First-principles data

- KZnBi (P6_3/mmc): r2SCAN meta-GGA density 5.16 g/cm³, energy above competing phases -38 meV/atom, states at Fermi level 0.018 per eV per atom
- BaSrSn (P4/nmm): r2SCAN meta-GGA net moment 0.0 μB/atom
- TiNb2O7 (Cm): r2SCAN meta-GGA volume 13 Å³/atom
- TlAuSe3 (C2/c): vdW-DF3-opt2 density 7.88 g/cm³, states at Fermi level 0.285 per eV per atom
- BaHfN2 (P4/nmm): r²SCANh theoretical least direct gap 2.35 eV, density 7.99 g/cm³, energy above competing phases -118 meV/atom; vs experiment: smallest direct gap 2.18 eV (298 K, diffuse reflectance)
- Si3H3OBr7·H2O (P1): r²SCAN+D4 energy of formation -0.9 eV/atom
- Re5Ru2B4 (R-3m): r2SCAN meta-GGA net moment 0.0 μB/atom
- Cs4KLiFe2F12 (R-3m): r²SCAN+U energy of formation -3.0 eV/atom
- NaClF2 (R-3m): r2SCAN meta-GGA volume 17 Å³/atom
- KBaMg3As3 (Pmmn): HSE06 hybrid DFT theoretical least direct gap 1.15 eV
- Cs2HgSn (P6_3/mmc): HSE06 hybrid DFT theoretical band gap 0.0 eV
- olivine-type LiMgPO4: r²SCAN0 theoretical least direct gap 8.98 eV, density 3.06 g/cm³, energy above competing phases -17 meV/atom
- Hf3Pb2C2 (R-3m), no spin: r2SCAN meta-GGA density 12.38 g/cm³, cohesive energy 6.37 eV/atom, states at Fermi level 0.449 per eV per atom
- CrAt3 (R-3): r²SCAN+rVV10 fit to orders magnon bandwidth by the fit to orders 45 meV, Curie-Weiss temperature by the fit to orders 170 K, spin-wave stiffness by the fit to orders 148 meV Å²
- RbBaAlF6 (P6_3mc): r²SCAN+rVV10 energy of formation -3.9 eV/atom
- AgBiS2 (P3_121): r2SCAN meta-GGA density 6.79 g/cm³, energy above competing phases -2 meV/atom, cohesive energy 3.09 eV/atom; vs experiment: AgBiS2 (matildite, P-3m1): density 6.9 g/cm³ (measured density)
- FeIn2O5H (P-3m1): r²SCAN+rVV10 theoretical band gap 1.4 eV
- PbMo6S8 (R-3): r2SCAN meta-GGA density 5.99 g/cm³, energy above competing phases -14 meV/atom, cohesive energy 4.81 eV/atom, states at Fermi level 0.54 per eV per atom; vs experiment: density 6.18 g/cm³ (Chevrel)
- BeAlMoO4 (Pnma): r²SCAN+U theoretical least direct gap 4.31 eV
- Cs2KScF6 (Fm-3m): HSE06 hybrid DFT theoretical band gap 9.2 eV
- Cu2ZrCl6 (C2/m): HSE06 hybrid DFT theoretical band gap 3.2 eV
- Cs2Pa(O2)F5 (P1): r²SCAN+rVV10 density 5.59 g/cm³, energy above competing phases 68 meV/atom, cohesive energy 5.10 eV/atom
- La2Pd2In (P4/mbm): DFT (PBE) density 7.97 g/cm³, energy above competing phases -25 meV/atom, cohesive energy 4.48 eV/atom, states at Fermi level 0.66 per eV per atom
- AgAuO2 (I4_1/amd): r²SCAN+rVV10 volume 15 Å³/atom